When InGaAl2O6 [R3] is calculated with DFT (LDA), the stiffness matrix element C13 is 122.4 GPa, the stiffness matrix element C33 is 356.3 GPa, the stiffness matrix element C44 is 90.98 GPa, the isotropic Poisson ratio (VRH) is 0.291, the longitudinal wave velocity of the polycrystalline aggregate is 7.887 km s⁻¹ and the vt (polycrystal) is 4.278 km s⁻¹. When WMoS2Se2 [Cm] is calculated with PBE+D3(BJ), the lattice parameter a is 25.48 angstrom, the lattice constant b is 3.213 angstrom, the cell parameter along the c axis is 5.561 angstrom, the ρ_calc is 7.491 g cm⁻³, the average distance from each atom to its closest neighbor is 2.446 angstrom and the ∠(a, c) of the conventional cell is 102.2 deg. We ran DFT (LDA) on InAlP2 [P3m1] (+2% uniaxial strain along [1-100]) and found that its electron effective mass is 0.38 m_0. When aluminium sulphide [R-3c, no. 167] (+1.5% biaxial strain in the (0001) plane) is calculated with PET-MAD-S 1.6 (machine-learned potential), the cell volume per atom is 17.6 Å³/atom. When Ge2 Sn1 [Pnnm, no. 58] is calculated with LDA (VWN), the DOS within ~0.2 eV of EF is 0.513 states/eV per atom. We ran DFT (PBEsol) on Pb1 Te2 Zn1 [R-3m, no. 166] (at 3 GPa) and found that its cell volume per atom is 26.1 Å³/atom. We ran DFT (PBEsol) on a sheet of WMo2ReS8 and found that its DOS within ~0.2 eV of EF is 0.380 states/eV per atom. When dhcp aluminum (started as P63/mmc) is calculated with DFT (PBEsol), the K0 is 82 GPa. When Al (Fm-3m) is measured, the bulk modulus is 75 GPa (pure, soft). We ran LAK on simple cubic germanium and found that its DOS within ~0.2 eV of EF is 0.457 states/eV per atom and its Fermi-surface average of vF is 14.14 10⁵ m/s. We ran hybrid DFT (HSE06) on C40 chromium disilicide and found that its computed band gap is 1.31 eV. As measured, it has a band gap of 0.35 eV. When a freestanding sheet of ordered W0.5Mo0.5O3 (+2% uniaxial strain in its plane, at right angles to a shortest lattice vector) is calculated with DFT (PBE), the electron effective mass is 0.68 m_0. We ran DFT (PBE) on sodium indate [R-3m, no. 166] (+1.6% biaxial strain in the (0001) plane) and found that its lowest Γ-point phonon frequency excluding acoustic modes (imaginary reported as negative) is 134.3 cm⁻¹, its relative permittivity εr (electronic contribution, averaged over directions) is 4.036 and its static refractive index n(0) averaged over directions is 2.009. We ran PBE+D3(BJ) on VMo2S3Se3 [P3m1] and found that its formation energy per atom is -0.85 eV per atom. We ran PET-MAD-S 1.6+D3(BJ) (machine-learned potential) on Ge1 Hf1 O8 Ti1 Zr1 [I-4, no. 82] (+2.4% biaxial strain in the (001) plane, other dimensions held) and found that its ΔE vs. the undeformed cell is 21.31 meV per atom and its mean in-plane stress (negative in compression) is 12.96 GPa. We ran PET-OMat-S+D3(BJ) (machine-learned potential) on Ga2O3 [R3m] (on the lattice of Al2O3) and found that its lowest Γ-point phonon frequency excluding acoustic modes (imaginary reported as negative) is 126.9 cm⁻¹. We ran rigid-ion Morse (force field) on ordered Si0.5Ge0.5O2 [Cmmm, no. 65] and found that its cell volume per atom is 8.9 Å³/atom. We ran DFT (PBEsol) on Nb1 Si4 Ta2 Zr1 [Pmmm, no. 47] (at 9 GPa) and found that its DOS within ~0.2 eV of EF is 0.457 states/eV per atom. We ran DFT (PBEsol) on Al1 As3 Ga2 [P3m1, no. 156] and found that its directionally averaged hole effective mass (harmonic mean) is 0.134 m_0. When C15 ZrMo2 (+1.6% uniaxial strain along [110]) is calculated with PET-OMAD-S (machine-learned potential), the cell volume per atom is 17.8 Å³/atom. In experiments on unstrained ZrMo2 (Fd-3m), the volume is 18.36 Å³/atom (diffraction). We ran SCAN on SbFeO2F2 [C2/c] (at 8 GPa) and found that its largest single-site spin moment (m_max) is 4.128 μ_B. We ran DFT (PBE) on Ti2Mo2CN3 [P3m1] (-1.5% uniaxial strain along [0001]) and found that its ΔE vs. the undeformed cell is 4.596 meV per atom and its σ_uniaxial (tensile > 0) is -9.532 GPa. When B2 ruthenium monosilicide is calculated with DFT (PBEsol), the cell volume per atom is 12.3 Å³/atom. When alpha-quartz silicon dioxide [P3221, no. 154] (+3% biaxial strain in the (0001) plane, other dimensions held) is calculated with r²SCAN+D3(BJ)-ATM, the ΔE vs. the undeformed cell is 6.507 meV per atom and the mean in-plane stress (negative in compression) is 2.594 GPa. When mercury indium selenide [Aem2, no. 39] is calculated with DFT (PBEsol) (remark: doubtful: the gap is so narrow that the bands may be inverted), the directionally averaged hole effective mass (harmonic mean) is 0.557 m_0.